First-principles data

Formula & Space group & System & measured & Functional & Result \\
\hline
ordered In$_{0.25}$Ga$_{0.25}$Al$_{0.5}$P & Amm2 & (001) biaxial strain, ε = -0.5% & - & r2SCAN & lattice parameter a 3.921 Å; b-axis lattice constant 7.857 Å; c 11.19 Å; theoretical density 3.493 g/cc; mean NN distance 2.380 Å; distance from aluminum to the closest atom in its first coordination shell 2.339 Å \\
FeB-type ZrGe & - & - & - & r2SCAN & lattice parameter a 7.103 Å; b-axis lattice constant 3.917 Å; c 5.407 Å; theoretical density 7.234 g/cc; mean NN distance 2.700 Å \\
ScInN2 & Amm2 & - & - & HSE06 & lattice parameter a 4.569 Å; b-axis lattice constant 4.570 Å; c 13.71 Å; theoretical density 6.537 g/cc; mean NN distance 2.251 Å \\
ε-Co$_{3}$N & - & (11$\bar{2}$0) biaxial strain, ε = -1.5% & unstrained Co3N (hexagonal close-packed): density = 7.92 g/cm³ & PBEsol & lattice parameter a 4.433 Å; c 4.209 Å; theoretical density 8.716 g/cc; mean NN distance 1.834 Å; distance from nitrogen to the closest atom in its first coordination shell 1.834 Å; maximum distance from N to its first-shell neighbors 1.850 Å \\
Sn$_{2}$Ru & I4/mcm & - & a = 6.389, c = 5.693 Å (diffraction) & r2SCAN & lattice parameter a 6.387 Å; c 5.759 Å; theoretical density 9.571 g/cc; mean NN distance 2.790 Å; average distance between Ru and its 10 nearest neighbours 2.808 Å \\
Fe$_{3}$MoSi$_{2}$ & P4/mmm & uniaxial strain ∥ [001]: -0.8% & - & r2SCAN & lattice parameter a 2.721 Å; c 8.889 Å; theoretical density 8.065 g/cc; mean NN distance 2.379 Å; distance from molybdenum to the closest atom in its first coordination shell 2.609 Å; maximum distance from Mo to its first-shell neighbors 2.721 Å \\
Ga$_{4}$GeAs$_{2}$Se & I$\bar{4}$2m & - & - & HSE06 & lattice parameter a 5.715 Å; c 11.50 Å; theoretical density 5.131 g/cc; mean NN distance 2.453 Å; average distance between Ga and its 4 nearest neighbours 2.481 Å \\
Y2ZnSb4 & P-4m2 & - & - & r2SCAN & lattice parameter a 4.278 Å; c 10.10 Å; theoretical density 6.560 g/cc; mean NN distance 2.913 Å \\